DFT results

| Compound | Space group | Theory | Atomic volume [Å³ per atom] | experiment |
|---|---|---|---|---|
| intermetallic PtHg | C2/m | r2SCAN | 20 | PtHg (P4/mmm): volume 16.88 Å³/atom (diffraction) |
| TiO(NO2)(NO3) | P-1 | r2SCAN+U+rVV10 | 13 | - |
| PmScSiO5 | P4/nmm | r2SCAN | 11 | - |
| BaGa2GeTe5 | Pc | r2SCAN | 35 | - |
| aluminum oxide Al2O3 | P4/m | r2SCAN | 11 | Al2O3 (R-3c): volume 8.47 Å³/atom (diffraction) |
| Ca2Sn | P-62m | r2SCAN | 32 | - |
| Sc3HfIrPt3BiSb3 | R3m | r2SCAN | 22 | - |
| Ba3MoOSe4 | Pnma | r2SCAN | 30 | - |
| ruthenium rhenium oxide RuRe2O6 | P321 | r2SCAN | 10 | - |
| HfO(C2O4) | C2/c | r2SCAN+rVV10 | 17 | - |
| PtGeO3 | Pmma | r2SCAN | 13 | - |
| barium ruthenium zinc antimonide Ba2Ru2ZnSb4 | P-421m | r2SCAN | 29 | - |
| lanthanum tin silicide LaSn3Si3 | R-3 | r2SCAN | 24 | - |
| Ni3Mo5N8 | P63/mmc | r2SCAN | 10 | - |
| tin selenide SnSe3 | P1 | r2SCAN+rVV10 | 28 | - |
| strontium ruthenium silicide SrRu2Si | P21/m | r2SCAN | 22 | - |